Relaxed structures from a DFT study of interstitial Au in MgAl2O4 (Fd-3m)

They can include metastable forms and reference structures, such as a clean host or a free molecule. Learned potentials proposed many of the starting structures, and made any amorphous part.

A periodic cell (Al24AuMg12O48, charge +1), relaxed in r2SCAN with forces of up to 0.14 eV/Å left:
85
Lattice="-8.0847 -4.0424 4.0424 -4.0424 4.0424 8.0847 -4.0424 8.0847 -4.0424" pbc="T T T"
Al -4.002 6.112 -2.125
O -5.932 6.209 -2.038
O -4.096 6.221 -0.265
O -5.92 8.036 -0.262
Al -6.042 6.083 -0.211
O -9.954 3.952 -0.144
Al -2.071 2.031 -0.026
Al -8.065 4.052 -0.012
O -3.967 1.902 0.093
O -6.128 4.219 0.114
O -7.904 5.988 0.106
Mg -11.074 5.089 0.939
Mg -7.121 0.977 0.993
Mg -7.023 9.07 1.002
Al -2.009 0.041 1.93
O -3.934 0.111 1.898
O -2.156 1.932 1.868
O -10.192 1.95 1.87
O -8.015 4.097 1.864
Al -4.056 2.01 2.02
Al -6.102 3.942 2.023
O -12.209 3.982 2.013
Al -8.135 6.032 2.004
Au -5.028 7.097 2.024
Al -10.097 8.081 2.011
Al -10.131 0.087 2.062
O -9.969 6.17 2.122
O -8.173 7.952 2.118
O -8.227 -0.122 2.152
O -5.987 2.099 2.155
O -4.194 3.908 2.155
O -6.363 5.723 2.204
Mg -5.033 -0.999 3.032
Mg -9.088 3.002 3.015
O -8.245 -1.913 3.922
O -10.045 -0.109 3.922
O -4.166 2.103 3.947
Al -12.025 4.149 3.859
O -9.957 7.986 3.904
Al -8.107 -0.002 4.046
O -5.977 3.945 4.02
Al -10.055 6.1 4.045
O -8.114 6.184 3.981
Al -8.083 8.138 4.027
Al -6.074 1.992 4.075
Al -4.021 3.988 4.081
O -10.126 4.196 4.106
O -11.952 6.032 4.072
Mg -5.817 6.321 4.075
O -7.938 10.02 4.089
O -6.186 0.085 4.157
O -7.988 1.906 4.172
O -6.188 8.216 4.214
Mg -11.194 1.03 5.049
Mg -11.103 9.092 4.992
Mg -7.277 4.863 5.17
O -7.984 0.085 5.943
O -11.801 4.399 5.85
O -10.114 6.024 5.92
O -7.985 8.253 5.939
O -6.198 1.89 5.97
O -3.905 4.126 5.994
Al -12.052 6.18 6.019
Al -8.129 1.955 6.094
Al -10.061 4.055 6.074
O -13.972 6.184 6.137
O -6.008 6.152 6.072
Al -14.126 8.084 6.057
O -10.043 2.114 6.172
O -12.191 8.024 6.163
O -8.256 3.83 6.257
Mg -9.125 -1.007 7.044
Mg -5.066 3.027 7.059
Mg -9.063 7.128 7.076
O -12.188 6.202 7.937
O -8.241 2.093 7.993
O -10.026 3.913 7.99
Al -14.09 6.061 8.042
Al -10.151 2.012 8.088
Al -8.131 4.011 8.122
O -6.21 4.168 8.139
O -10.218 0.093 8.199
O -12.027 1.847 8.292
O -10.199 1.907 10.026
Al -12.07 1.998 10.165

A periodic cell (Al24AuMg12O48, charge +3), relaxed in r2SCAN with forces of up to 0.11 eV/Å left:
85
Lattice="-8.0847 -4.0424 4.0424 -4.0424 4.0424 8.0847 -4.0424 8.0847 -4.0424" pbc="T T T"
Al -2.042 4.054 -2.006
Al -4.056 6.05 -2.024
O -6.085 6.18 -1.888
O -10.015 3.895 -0.085
O -4.208 6.2 -0.119
O -6.094 7.978 -0.107
Al -2.024 2.06 0.004
Al -6.052 5.936 0.032
Al -8.09 3.933 0.056
O -6.161 4.077 0.129
O -7.976 5.758 0.111
O -3.929 1.909 0.159
Mg -6.358 9.946 0.365
Mg -11.119 5.049 0.99
Mg -7.049 1.005 1.058
O -10.256 1.904 1.919
O -7.984 4.086 1.943
O -6.215 5.946 1.892
Al -1.98 0.011 1.972
O -3.941 0.13 2.048
O -2.162 1.929 2.035
Al -4.082 2.174 2.003
Al -6.086 4.055 2.035
Al -8.121 5.944 2.04
O -8.252 7.891 2.04
O -4.18 4.033 2.11
O -10.039 6.147 2.142
O -8.211 -0.083 2.157
O -5.943 2.164 2.165
O -12.279 3.932 2.154
Mg -4.421 -1.831 2.315
Mg -9.124 3.005 3.032
Mg -5.111 7.106 2.999
O -4.16 2.354 3.924
O -5.992 4.022 3.934
O -8.192 6.178 3.912
O -9.952 7.922 3.872
O -8.214 -1.866 3.98
O -10.021 -0.084 3.972
Al -8.124 0.04 4.012
Al -4.105 4.178 4.039
Al -10.085 6.036 4.023
Au -4.099 0.013 4.098
O -7.963 1.931 4.141
Al -6.09 2.163 4.072
Al -12.078 4.025 4.051
O -10.228 4.16 4.147
O -12.197 5.95 4.15
Al -8.062 8.07 4.072
O -6.083 0.218 4.202
O -6.207 8.194 4.165
O -8.028 9.975 4.167
Mg -10.979 8.976 4.958
Mg -11.13 1.075 5.051
Mg -7.082 5.104 5.072
O -7.922 0.188 5.899
O -12.024 4.145 5.93
O -10.251 5.981 5.909
O -6.189 1.966 5.989
Al -8.069 2.074 6.038
O -3.966 4.216 5.964
O -8.018 8.194 5.971
Al -6.1 0.014 6.092
Al -10.126 4.056 6.073
Al -12.132 6.064 6.097
O -9.958 2.132 6.201
O -8.2 3.951 6.176
O -14.028 6.208 6.208
O -5.97 6.204 6.205
O -12.248 8.075 6.173
Mg -9.007 -0.865 6.925
Mg -5.037 3.06 7.071
Mg -9.098 7.035 7.08
O -9.978 3.964 7.972
Al -8.099 4.086 8.026
O -12.231 6.138 7.973
Al -10.148 2.045 8.082
O -8.199 2.159 8.136
Al -14.178 6.044 8.083
O -10.222 0.035 8.196
O -12.025 1.973 8.18
O -6.203 4.179 8.229
O -10.259 1.902 9.976
Al -12.134 2.067 10.129
Al -10.173 0.012 10.164

A periodic cell (Al52AuMg26O104, charge +3), relaxed in r2SCAN with forces of up to 0.19 eV/Å left:
183
Lattice="12.1271 4.0424 0 4.0424 0 12.1271 0 -12.1271 4.0424" pbc="T T T"
Mg 9.087 1.046 1.015
O 10.003 -2.161 1.887
O 1.917 -2.115 1.911
O 4.134 0.129 1.914
O 12.237 0.133 1.901
Al 2.025 -4.028 2.008
Al 8.077 -2.015 2.017
Al 6.052 0.007 2.014
Al 12.122 2.039 2.018
O 3.937 -4.142 2.114
O 6.171 -1.913 2.108
O 7.965 -0.107 2.1
O 10.214 2.159 2.117
Mg 7.061 -5.058 3.034
Mg 3.038 -1.011 3.035
Mg 11.089 -0.972 2.982
O 6.15 -8.188 3.936
O 12.02 -5.953 3.945
O 3.938 -5.95 3.908
O 10.22 -4.159 3.903
O 2.139 -4.141 3.905
O 7.964 -1.902 3.903
O 6.158 -0.102 3.91
O 12.015 2.156 3.914
Al 6.052 -10.092 4.039
Al 8.067 -8.076 4.043
Al 10.095 -6.069 4.03
Al 2.042 -6.047 3.984
Al 4.044 -4.039 4.029
Al 12.122 -4.043 4.001
O 12.232 -2.119 4.04
Al 6.057 -2.019 4.028
Al 8.065 0.018 4.014
Al 10.088 2.045 4.012
O 1.899 -7.964 4.127
O 9.98 -7.966 4.143
O 8.185 -6.165 4.145
O 5.952 -3.928 4.145
O 9.966 0.141 4.098
O 8.17 1.931 4.133
O 4.139 -10.207 4.159
O 4.153 -2.126 4.153
O 1.927 0.136 4.164
Mg 1.029 -11.113 5.045
Mg 5.036 -7.056 5.049
Mg 9.063 -3.056 4.991
Mg 5.046 1.031 5.018
Mg 13.173 1.059 5
Al 12.108 -1.933 5.849
O 9.977 -6.172 5.934
O 1.894 -6.136 5.877
O 12.197 -3.873 5.913
O 5.955 -2.135 5.948
O 8.177 0.13 5.924
O 9.968 1.947 5.917
O 5.92 -10.195 5.96
Al 10.102 -8.071 6.049
Al 1.964 -8.024 6.011
O 8.183 -7.964 5.95
O 4.149 -3.937 5.952
Al 10.078 0.063 5.986
Al 4.016 -10.084 6.051
Al 8.073 -6.066 6.05
Al 6.046 -4.043 6.05
Al 4.053 -2.025 6.054
O 10.164 -1.871 6.072
Al 2.067 -0.018 6.066
O 11.966 -0.01 6.058
O 2.087 -9.928 6.198
O 12.026 -8.169 6.168
O 3.862 -8.137 6.214
O 6.161 -5.956 6.19
O 7.957 -4.142 6.164
O 2.149 -1.892 6.165
O 3.958 -0.082 6.183
Mg 11.115 -5.083 7.013
Mg 7.071 -1 7.036
Mg 7.067 -9.081 7.059
Mg 3.001 -5.057 7.064
O 12.049 -1.669 7.642
Al 9.994 -1.944 7.906
O 10.188 -0.079 7.92
O 3.862 -9.91 7.989
O 10.219 -8.178 7.965
O 7.961 -5.946 7.989
O 6.178 -4.14 7.994
Al 8.065 -4.057 8.042
O 3.937 -1.908 7.965
Al 12.123 0.144 8.006
Al 1.977 -10.13 8.063
O 1.897 -8.072 8.058
Al 12.121 -8.094 8.064
Al 4.118 -8.046 8.058
Al 6.068 -6.05 8.089
O 9.941 -3.965 8.125
Al 4.1 -0.057 8.123
Al 14.161 2.051 8.079
O 5.947 -7.976 8.225
O 4.144 -6.171 8.22
O 12.225 -6.175 8.22
O 8.201 -2.101 8.24
O 6.01 0.062 8.233
O 14.034 0.153 8.168
O 12.237 1.977 8.174
Au 12.291 -3.044 8.886
Mg 9.074 -7.101 9.074
Mg 5.015 -3.033 9.078
Mg 9.088 1.021 9.091
O 10.55 -2.28 9.758
O 12.228 0.129 9.936
O 4.038 -8.005 10.026
O 12.279 -7.993 10
O 5.937 -6.185 10.015
O 14.08 -6.077 10.01
O 8.212 -3.865 10.005
O 4.176 0.074 10.044
O 14.027 1.929 9.984
Al 8.066 -10.094 10.082
Al 6.073 -8.095 10.136
Al 12.115 -6.183 10.134
Al 4.081 -5.98 10.131
Al 10.022 -4.141 10.092
Mg 14.187 -3.845 10.069
Al 7.881 -2.024 10.096
Al 6.063 0.006 10.135
Al 14.131 0.019 10.081
Al 12.116 2.045 10.107
O 6.142 -9.992 10.228
O 7.956 -8.189 10.216
O 10.213 -5.975 10.199
O 3.917 -4.123 10.219
O 6.099 -1.916 10.23
O 14.291 -1.91 10.249
O 8.012 -0.165 10.207
O 10.202 2.135 10.212
O 12.157 -4.334 10.321
Mg 11.089 -9.086 11.089
Mg 7.061 -5.042 11.127
Mg 11.195 -0.964 11.143
Mg 15.14 3.025 11.132
Mg 3.215 -9.373 11.32
O 7.986 -9.993 12.004
O 6.156 -8.21 12.024
O 14.295 -8.155 12.012
O 12 -5.986 12.034
O 3.944 -5.92 12.031
O 10.225 -4.14 11.963
O 8.001 -1.929 11.966
O 6.203 -0.12 12.028
O 14.237 -0.086 12.012
O 11.998 2.135 12.015
Al 8.083 -8.08 12.123
Al 10.092 -6.088 12.139
Al 4.037 -4.005 12.136
O 14.097 -3.977 12.13
Al 8.097 -0.001 12.128
Al 6.133 -10.143 12.166
O 9.99 -7.973 12.224
O 8.199 -6.161 12.211
Al 12.11 -4.076 12.208
O 5.951 -3.908 12.224
O 12.259 -2.174 12.227
O 4.145 -2.111 12.248
Al 6.039 -2.011 12.155
Al 14.167 -1.959 12.163
O 9.991 0.107 12.226
O 4.289 -10.331 12.356
Mg 5.061 -7.061 13.144
Mg 9.094 -3.036 13.129
Mg 13.134 -7.106 13.164
O 8.193 -7.959 14.02
O 9.994 -6.161 14.021
O 12.265 -3.956 14.033
O 6.013 -10.244 14.087
Al 10.094 -8.082 14.148
Al 8.089 -6.047 14.131
Al 14.18 -4.065 14.144
Al 4.085 -10.149 14.207
O 3.947 -8.226 14.227
O 14.283 -5.965 14.231
O 6.188 -5.937 14.227
O 11.996 -8.19 14.267
Mg 7.096 -9.068 15.159

A periodic cell (Al52AuMg26O104, charge +1), relaxed in r2SCAN with forces of up to 0.14 eV/Å left:
183
Lattice="12.1271 4.0424 0 4.0424 0 12.1271 0 -12.1271 4.0424" pbc="T T T"
Mg 9.09 1.031 1.012
O 10.005 -2.159 1.879
O 1.899 -2.11 1.929
O 4.173 0.098 1.899
O 12.227 0.133 1.919
Al 2.02 -4.025 2.017
Al 8.088 -2.024 2.014
Al 6.081 -0.013 2
Al 12.116 2.044 2.027
O 3.93 -4.142 2.112
O 6.188 -1.927 2.123
O 7.99 -0.125 2.118
O 10.204 2.156 2.134
Mg 7.061 -5.052 3.03
Mg 3.039 -0.992 3.026
Mg 11.099 -0.994 3.002
O 6.169 -8.198 3.924
O 3.958 -5.954 3.875
O 12.003 -5.951 3.942
O 2.134 -4.151 3.901
O 10.217 -4.144 3.922
O 7.986 -1.927 3.926
O 6.189 -0.128 3.919
O 12.01 2.175 3.923
Al 8.074 -8.075 4.046
Al 2.061 -6.081 3.97
Al 4.029 -4.045 4.033
Al 12.134 -4.045 4.021
Al 6.061 -2.034 4.033
Al 8.086 -0.007 4.03
Al 10.096 2.035 4.036
O 4.179 -10.234 4.14
O 1.905 -8.002 4.089
Al 10.092 -6.05 4.051
O 5.936 -3.937 4.145
O 4.144 -2.126 4.144
O 12.241 -2.129 4.073
O 9.976 0.114 4.13
O 8.179 1.91 4.15
O 9.985 -7.949 4.164
O 8.184 -6.16 4.152
O 1.925 0.145 4.16
Mg 1.008 -11.11 5.044
Mg 5.044 -7.064 5.02
Mg 5.078 1.003 5.023
Mg 13.185 1.078 4.99
Mg 9.095 -3.043 5.067
O 2.006 -6.195 5.796
O 5.976 -10.233 5.938
O 12.254 -3.892 5.922
O 5.93 -2.14 5.939
Al 12.185 -1.946 5.911
O 9.97 1.93 5.948
Al 4.065 -10.123 6.034
Al 2.038 -8.072 6.015
O 8.184 -7.961 5.957
O 9.982 -6.14 5.967
O 4.108 -3.943 5.953
Al 10.119 0.023 6.034
O 11.967 0.038 6.028
O 8.204 0.098 5.952
O 2.142 -9.994 6.139
O 3.959 -8.216 6.13
Al 10.096 -8.056 6.07
Al 8.063 -6.056 6.062
Al 6.012 -4.057 6.054
Al 4.034 -2.021 6.053
Al 8.077 2.017 6.056
O 12.008 -8.164 6.174
O 6.148 -5.966 6.167
O 7.929 -4.149 6.174
O 2.144 -1.86 6.167
O 10.253 -1.925 6.21
O 3.95 -0.066 6.177
Mg 7.028 -1 7.034
Mg 7.069 -9.097 7.064
Mg 2.918 -5.091 7.103
Mg 11.116 -4.993 7.08
O 12.572 -1.536 7.596
O 3.96 -10.021 7.94
O 2.204 -8.231 7.947
Al 2.037 -10.113 8.02
O 10.208 -8.174 7.983
Al 4.077 -8.107 8.011
O 7.915 -5.972 7.976
O 6.112 -4.174 7.972
O 3.96 -1.867 7.966
O 10.256 -0.158 7.979
Al 12.188 0.15 8.001
Al 12.121 -8.061 8.07
Al 6.023 -6.082 8.072
Al 7.983 -4.072 8.083
Al 9.882 -2.01 8.063
Al 4.094 -0.02 8.11
Al 14.186 2.096 8.098
O 5.931 -8.005 8.218
O 4.134 -6.197 8.202
O 12.238 -6.152 8.198
O 9.85 -3.967 8.197
O 8.074 -2.139 8.192
O 5.991 0.092 8.223
O 14.139 0.265 8.207
O 12.254 1.991 8.182
Au 12.165 -2.833 8.887
Mg 9.052 -7.079 9.083
Mg 5.034 -3.014 9.089
Mg 9.114 0.988 9.098
Mg 14.101 -3.813 9.864
O 12.259 0.137 9.947
O 4.037 -8.015 10.027
O 12.267 -7.95 9.996
O 5.924 -6.215 10.01
O 14.055 -6.041 9.997
O 8.086 -3.955 10.006
O 9.859 -2.148 10.018
O 4.169 0.093 10.033
O 14.037 1.971 10.016
Al 2.053 -12.102 10.101
Al 6.05 -8.114 10.123
Al 12.083 -6.109 10.104
Al 4.073 -6.005 10.122
Al 9.945 -4.083 10.133
Al 7.996 -2.031 10.135
Al 6.071 -0.003 10.134
Al 14.163 0.039 10.087
Al 12.138 2.045 10.109
O 6.158 -10.014 10.237
O 7.955 -8.204 10.217
O 10.177 -5.965 10.211
O 3.951 -4.122 10.238
O 6.135 -1.909 10.24
O 14.326 -1.897 10.248
O 7.971 -0.122 10.218
O 10.227 2.128 10.202
O 11.997 -4.239 10.294
Mg 11.128 -1.028 11.049
Mg 11.11 -9.076 11.084
Mg 7.013 -5.078 11.151
Mg 15.155 3.053 11.151
Mg 3.174 -9.289 11.301
O 7.995 -10.008 12.018
O 6.16 -8.22 12.023
O 14.292 -8.129 12.01
O 11.998 -5.965 12.015
O 3.953 -5.931 12.042
O 10.177 -4.163 12.015
O 7.946 -1.915 12.032
O 6.181 -0.105 12.035
O 14.253 -0.087 12.017
O 12.021 2.14 12.013
Al 8.086 -8.093 12.123
Al 10.09 -6.084 12.13
Al 4.039 -4.016 12.146
O 14.052 -3.951 12.107
Al 14.159 -1.975 12.134
Al 8.099 -0.011 12.122
Al 10.122 2.011 12.114
Al 6.122 -10.136 12.169
O 9.994 -7.979 12.223
O 8.187 -6.183 12.222
Al 12.08 -4.054 12.172
O 12.235 -2.151 12.221
Al 6.044 -2.004 12.152
O 10.019 0.089 12.213
O 4.254 -10.292 12.333
O 5.94 -3.912 12.251
O 4.142 -2.11 12.259
Mg 5.06 -7.078 13.145
Mg 9.08 -3.016 13.138
Mg 13.122 -7.077 13.15
O 8.201 -7.976 14.02
O 10.002 -6.173 14.02
O 12.257 -3.953 14.022
O 5.989 -10.233 14.077
Al 10.105 -8.089 14.143
Al 8.096 -6.052 14.123
Al 14.162 -4.055 14.144
Al 4.074 -10.136 14.2
O 3.927 -8.217 14.228
O 14.268 -5.952 14.239
O 6.186 -5.945 14.221
O 12.008 -8.181 14.265
Mg 7.115 -9.106 15.156

A periodic cell (Al52AuMg26O104, charge -1), relaxed in r2SCAN with forces of up to 0.23 eV/Å left:
183
Lattice="12.1271 4.0424 0 4.0424 0 12.1271 0 -12.1271 4.0424" pbc="T T T"
Mg 9.043 1.038 1.038
O 1.847 -2.099 1.939
O 4.159 0.088 1.866
Al 1.992 -4.01 2.017
O 9.962 -2.063 2.007
Al 8.065 -2.013 2.037
Al 6.057 -0.016 1.988
O 12.204 0.147 1.961
O 3.908 -4.118 2.075
O 6.153 -1.919 2.118
Al 12.067 2.05 2.061
O 7.948 -0.108 2.152
O 10.149 2.157 2.17
Mg 7.045 -5.04 3.017
Mg 3.036 -1.015 2.988
Mg 11.114 -0.979 3.096
O 3.942 -5.944 3.831
O 6.138 -8.198 3.895
O 2.109 -4.153 3.893
O 6.145 -0.122 3.933
Al 8.039 -8.075 4.041
Al 2.038 -6.098 3.958
O 11.954 -5.951 3.961
O 10.179 -4.13 3.999
Al 3.996 -4.04 4.006
Al 6.021 -2.031 4.03
O 7.935 -1.92 3.961
O 11.955 2.152 3.957
O 4.16 -10.235 4.105
O 1.9 -8.033 4.076
Al 10.056 -6.04 4.088
Al 12.113 -4.045 4.076
O 5.887 -3.941 4.12
O 4.113 -2.136 4.13
O 1.869 0.046 4.082
Al 8.052 -0.009 4.062
Al 10.056 2.04 4.071
O 9.941 -7.945 4.188
O 8.137 -6.164 4.164
O 12.25 -2.131 4.157
O 9.956 0.121 4.185
O 8.147 1.91 4.177
Mg 4.998 -7.073 4.983
Mg 13.136 1.036 5.013
Mg 0.939 -11.109 5.069
Mg 9.043 -3.032 5.127
Mg 5.026 0.998 5.054
O 2.072 -6.255 5.763
O 5.966 -10.245 5.912
O 4.052 -3.95 5.931
O 5.882 -2.158 5.931
Al 4.057 -10.146 6.007
Al 2.064 -8.134 5.974
O 8.131 -7.969 5.959
O 9.928 -6.141 6
Al 5.936 -4.075 6.021
O 12.27 -3.935 5.955
Al 2.027 -0.045 6.011
O 8.166 0.105 5.984
O 9.957 1.918 5.982
O 2.159 -10.057 6.1
O 3.988 -8.261 6.1
Al 10.043 -8.053 6.098
Al 7.997 -6.061 6.073
O 7.806 -4.165 6.136
Al 3.999 -2.036 6.058
Al 12.262 -2.011 6.07
O 12.009 -0.068 6.135
Al 10.121 0.003 6.082
O 11.943 -8.173 6.193
O 6.062 -5.981 6.155
O 2.108 -1.907 6.169
O 10.238 -1.921 6.232
O 3.935 -0.14 6.151
Mg 6.918 -0.956 7.024
Mg 7.034 -9.11 7.071
Mg 2.835 -5.079 7.098
Mg 11.064 -4.966 7.149
O 2.227 -8.332 7.828
O 12.923 -1.683 7.753
O 3.979 -10.069 7.899
O 5.99 -4.184 7.949
Al 2.047 -10.188 8.014
Al 4.069 -8.174 8.007
O 10.157 -8.169 8.008
O 7.804 -5.995 7.974
O 3.928 -1.83 7.97
O 10.246 -0.155 7.992
Al 12.083 -8.063 8.091
Al 5.933 -6.091 8.055
Al 7.826 -4.065 8.056
O 9.585 -4.04 8.081
Al 9.783 -1.998 8.073
Al 12.258 0.005 8.078
Al 3.998 0.059 8.062
Al 14.159 2.099 8.12
O 5.895 -8.001 8.202
O 4.025 -6.213 8.214
O 12.252 -6.167 8.179
O 7.939 -2.112 8.169
O 5.883 0.171 8.193
O 12.244 1.928 8.192
O 14.195 0.299 8.283
Mg 9.045 -7.009 9.096
Mg 4.958 -2.997 9.082
Au 11.658 -3.013 9.068
Mg 9.069 0.982 9.085
Mg 13.952 -3.089 9.153
O 14.176 -6.329 9.896
O 4.017 -7.962 9.981
O 12.233 -7.96 9.986
O 5.886 -6.194 9.993
O 7.946 -3.932 10.004
O 12.263 0.131 9.994
O 4.077 0.169 9.997
Al 8.051 -10.1 10.121
Al 5.999 -8.091 10.108
Al 12.247 -6.04 10.097
Al 9.795 -4.033 10.088
Al 7.837 -1.983 10.116
O 9.596 -2.005 10.084
Al 5.964 0.065 10.119
Al 12.112 2.033 10.098
O 14.013 2.002 10.057
O 6.126 -9.984 10.218
O 7.931 -8.18 10.204
Al 4.062 -5.992 10.192
O 10.248 -5.88 10.179
O 6.012 -1.852 10.239
O 7.836 -0.048 10.199
Al 14.172 0.091 10.166
O 10.199 2.13 10.178
O 3.965 -4.088 10.296
O 12.901 -4.346 10.428
O 14.344 -1.769 10.363
Mg 11.092 -1.091 11.02
Mg 2.837 -9.077 11.116
Mg 11.121 -9.088 11.106
Mg 6.938 -5.074 11.174
Mg 15.133 3.097 11.165
O 10.251 -4.114 11.939
O 7.935 -9.984 12.022
O 6.133 -8.169 12.003
O 14.233 -8.158 12.001
O 12.013 -5.968 12.036
O 7.843 -1.889 12.042
O 6.099 -0.068 12.026
O 11.988 2.142 12.008
Al 5.998 -10.069 12.129
Al 8.07 -8.07 12.099
Al 10.136 -6.042 12.091
O 3.97 -5.889 12.099
Al 12.242 -4.029 12.125
Al 8.05 -0.003 12.092
O 14.261 -0.038 12.092
Al 10.099 1.998 12.088
O 4.075 -10.159 12.228
O 9.981 -7.959 12.2
O 8.194 -6.148 12.186
Al 4.016 -3.989 12.19
Al 5.974 -1.965 12.171
Al 14.17 -1.958 12.228
O 9.991 0.078 12.187
O 5.901 -3.877 12.269
O 4.091 -2.08 12.293
O 12.257 -2.114 12.256
O 14.167 -3.842 12.429
Mg 9.081 -3.002 13.069
Mg 5.004 -7.104 13.171
Mg 13.129 -7.065 13.166
O 5.877 -10.167 14.026
O 8.18 -7.958 13.995
O 9.987 -6.153 13.993
Al 10.088 -8.076 14.116
Al 8.083 -6.031 14.089
O 12.223 -3.913 14.053
Al 3.972 -10.064 14.159
O 6.162 -5.941 14.203
Al 14.134 -3.991 14.241
O 3.906 -8.176 14.333
O 11.987 -8.181 14.252
O 14.204 -5.922 14.304
Mg 7.084 -9.121 15.107

A periodic cell (Al52AuMg26O104, atomic moments summing to 0.7 μB), relaxed in r2SCAN with forces of up to 0.11 eV/Å left:
183
Lattice="12.1271 4.0424 0 4.0424 0 12.1271 0 -12.1271 4.0424" pbc="T T T"
Mg 9.055 1.028 1.038
O 1.862 -2.108 1.943
O 4.155 0.087 1.893
O 12.204 0.136 1.948
Al 1.996 -4.02 2.026
O 9.976 -2.111 1.965
Al 8.068 -2.024 2.039
Al 6.057 -0.021 2.005
O 3.911 -4.134 2.099
O 6.16 -1.931 2.13
O 7.956 -0.122 2.148
Al 12.081 2.042 2.057
O 10.164 2.154 2.164
Mg 7.043 -5.055 3.037
Mg 3.03 -1.015 3.015
Mg 11.101 -0.987 3.066
O 6.138 -8.201 3.92
O 3.935 -5.953 3.857
O 2.112 -4.156 3.903
O 6.153 -0.132 3.937
Al 2.035 -6.094 3.975
O 11.971 -5.958 3.969
O 10.189 -4.145 3.971
Al 4 -4.05 4.033
Al 6.029 -2.043 4.043
O 7.95 -1.929 3.955
O 11.972 2.158 3.95
O 4.158 -10.241 4.132
Al 8.044 -8.082 4.056
O 1.891 -8.022 4.096
Al 10.065 -6.052 4.081
O 5.898 -3.951 4.141
Al 12.113 -4.049 4.065
O 4.118 -2.14 4.148
O 12.235 -2.135 4.131
Al 8.056 -0.012 4.058
O 1.891 0.083 4.127
Al 10.064 2.036 4.063
O 9.952 -7.954 4.189
O 8.152 -6.17 4.167
O 9.952 0.117 4.164
O 8.149 1.908 4.173
Mg 5.008 -7.067 5.006
Mg 5.039 0.995 5.047
Mg 13.154 1.053 5.012
Mg 0.966 -11.117 5.07
Mg 9.056 -3.047 5.103
O 2.025 -6.231 5.788
O 5.958 -10.245 5.935
O 5.893 -2.161 5.947
Al 4.047 -10.141 6.027
Al 2.033 -8.106 6.007
O 8.145 -7.971 5.97
O 9.943 -6.146 5.997
Al 5.954 -4.076 6.044
O 4.062 -3.962 5.958
O 12.246 -3.92 5.952
Al 12.21 -1.98 6.012
Al 2.044 -0.014 6.045
O 8.172 0.102 5.978
O 9.952 1.923 5.972
O 2.141 -10.031 6.132
O 3.965 -8.242 6.118
Al 10.059 -8.059 6.096
Al 8.019 -6.065 6.075
Al 4.005 -2.044 6.069
Al 10.109 0.015 6.06
O 11.975 -0.018 6.087
O 11.965 -8.174 6.195
O 6.095 -5.983 6.172
O 7.85 -4.165 6.162
O 2.118 -1.887 6.179
O 10.229 -1.919 6.218
O 3.945 -0.119 6.178
Mg 6.95 -0.977 7.027
Mg 7.038 -9.108 7.078
Mg 2.833 -5.116 7.14
Mg 11.082 -4.993 7.128
O 12.744 -1.626 7.699
O 3.961 -10.045 7.927
O 2.2 -8.274 7.881
Al 2.037 -10.161 8.03
O 10.173 -8.174 8.008
Al 4.066 -8.141 7.997
O 7.85 -5.984 7.988
O 6.037 -4.185 7.969
O 3.934 -1.857 7.981
O 10.234 -0.15 7.986
Al 12.096 -8.069 8.092
Al 5.969 -6.09 8.072
Al 7.882 -4.066 8.068
O 9.684 -3.996 8.127
Al 9.803 -1.989 8.053
Al 4.041 0.006 8.101
Al 12.207 0.063 8.05
Al 14.161 2.091 8.121
O 5.898 -8.01 8.227
O 4.083 -6.211 8.219
O 12.245 -6.168 8.204
O 7.982 -2.121 8.182
O 5.931 0.126 8.223
O 12.235 1.95 8.199
O 14.151 0.28 8.261
Au 11.815 -2.942 8.993
Mg 9.05 -7.039 9.105
Mg 4.985 -3.009 9.094
Mg 9.077 0.985 9.101
Mg 14.084 -3.534 9.595
O 3.97 -7.989 10.014
O 12.243 -7.97 10.003
O 5.888 -6.213 10.015
O 14.138 -6.231 9.961
O 7.997 -3.942 10.007
O 4.117 0.124 10.031
O 12.24 0.13 9.986
O 14.008 1.983 10.05
Al 8.055 -10.105 10.118
Al 6.016 -8.105 10.126
Al 12.17 -6.102 10.131
Al 9.843 -4.035 10.094
O 9.696 -2.067 10.05
Al 7.895 -2.002 10.131
Al 6.007 0.028 10.142
Al 14.145 0.059 10.138
Al 12.108 2.031 10.116
O 6.128 -9.998 10.237
O 7.932 -8.191 10.219
Al 4.058 -5.978 10.162
O 10.233 -5.891 10.188
O 7.891 -0.088 10.218
O 10.197 2.126 10.201
O 3.944 -4.101 10.277
O 6.059 -1.883 10.251
O 14.317 -1.822 10.306
O 12.549 -4.355 10.433
Mg 11.106 -9.091 11.107
Mg 11.1 -1.07 11.054
Mg 6.959 -5.077 11.17
Mg 15.132 3.067 11.171
Mg 3.019 -9.227 11.262
O 7.952 -9.996 12.028
O 6.134 -8.195 12.02
O 14.259 -8.151 12.021
O 10.234 -4.127 11.953
O 7.885 -1.911 12.043
O 6.133 -0.093 12.043
O 11.989 2.133 12.026
Al 8.07 -8.081 12.119
Al 10.11 -6.065 12.116
O 11.985 -6.011 12.074
O 3.949 -5.91 12.077
O 14.246 -0.067 12.066
Al 8.065 -0.013 12.118
Al 10.097 2 12.112
Al 6.055 -10.108 12.164
O 9.974 -7.973 12.215
O 8.187 -6.16 12.203
Al 12.167 -4.066 12.183
Al 4.013 -4.002 12.178
Al 5.997 -1.989 12.173
Al 14.156 -1.972 12.199
O 9.992 0.076 12.211
O 4.168 -10.238 12.302
O 5.907 -3.898 12.269
O 14.13 -3.904 12.326
O 4.104 -2.098 12.289
O 12.244 -2.143 12.254
Mg 9.079 -3.021 13.105
Mg 5.019 -7.092 13.169
Mg 13.126 -7.092 13.188
O 8.178 -7.967 14.014
O 9.979 -6.161 14.014
O 5.928 -10.205 14.067
Al 10.085 -8.084 14.138
Al 8.078 -6.042 14.111
O 12.234 -3.94 14.059
Al 4.019 -10.107 14.202
O 6.164 -5.945 14.219
Al 14.153 -4.027 14.201
O 3.919 -8.202 14.301
O 11.984 -8.191 14.273
O 14.234 -5.946 14.288
Mg 7.091 -9.113 15.145
